* rhombohedral WAl5 [R32, #155]: DFT-r2SCAN a-axis length 4.893 Å, c-axis length 13.13 Å, ρ_calc 5.835 g/cm3, nearest-neighbor distance averaged over all atoms 2.712 Å [observed: WAl5 (δ, hexagonal MoAl5-type): density 5.71 g/cm³ (X-ray)]
* MnHfF6 [Fm-3m]: DFT-PBEsol softest optical mode frequency at q = 0 (negative if unstable) 15.50 cm^-1
* tetragonal K2SCl4IBr [I4, #79]: DFT-PBEsol longitudinal wave velocity of the polycrystalline aggregate 2.561 km s⁻¹, polycrystalline transverse sound velocity 1.303 km s⁻¹, Debye temperature from elastic constants 142.6 K
* tetragonal PtS [P42/mmc, #131], -1% uniaxial deformation along [100]: BEEF-vdW softest optical mode frequency at q = 0 (negative if unstable) 100.5 cm^-1
* orthorhombic TeOCl2 [Pca21, #29]: HSE06+D3(BJ) (remark: doubtful: it relaxed to a cell whose proportions differ from the given one's by over 8%) theoretical smallest direct gap 4.083 eV
* Sr2CdSb2 [Cmc21], +0.5% uniaxial strain along [001]: DFT-HSE06 a-axis length 4.764 Å, b-axis length 17.92 Å, c-axis length 8.006 Å, ρ_calc 5.162 g/cm3, nearest-neighbor distance averaged over all atoms 3.069 Å, shortest Sb–neighbor distance in the first coordination shell 2.870 Å
* cubic perovskite SrFeO3 [Pm-3m]: HISS theoretical energy band gap 0.0 eV [observed: SrFeO3 (Pm-3m): band gap 0.0 eV (film, ellipsometry)]
* tetragonal Co2MnAl [P4/mmm, #123]: SevenNet-0 (machine-learned potential) formation enthalpy -0.3 eV atom⁻¹ [observed: Co2MnAl (alloy, Pm-3m): formation enthalpy -110.4 kJ/mol (298 K, high-temperature direct synthesis calorimetry)]
* hexagonal BaPbSe2 [P63/mmc, #194]: DFT-PBEsol softest optical mode frequency at q = 0 (negative if unstable) 31.16 cm^-1
* Nb2Pd [P4/nmm], at 2 GPa: DFT-r2SCAN (remark: without LO-TO splitting) top zone-centre optical mode 248 cm^-1
* 8H-ZnS [P63mc, #186]: HISS (remark: without LO-TO splitting) top zone-centre optical mode 356 cm^-1 [observed: ZnS (F-43m): highest zone-centre phonon 277 cm⁻¹ (Raman scattering at room temperature)]
* monoclinic Sc2NbSiO7 [Cm, #8], using the Sc2NbVO7 cell parameters: DFT-PBEsol softest optical mode frequency at q = 0 (negative if unstable) 93.13 cm^-1
* cubic HfRu3B [Pm-3m, #221]: DFT-HSE06 softest optical mode frequency at q = 0 (negative if unstable) 133.1 cm^-1
* monoclinic InAl3N3As [Pm, #6]: DFT-HSE06 (remark: without LO-TO splitting) top zone-centre optical mode 726 cm^-1
* tetragonal B2PAs [I-42d, #122]: DFT (LDA) cell volume per atom 12 Å3/atom
* orthorhombic B3As2Sb [Imm2, #44], under biaxial strain of +2.4% in the (010) plane, other dimensions fixed: DFT-PBEsol (remark: without LO-TO splitting) top zone-centre optical mode 652 cm^-1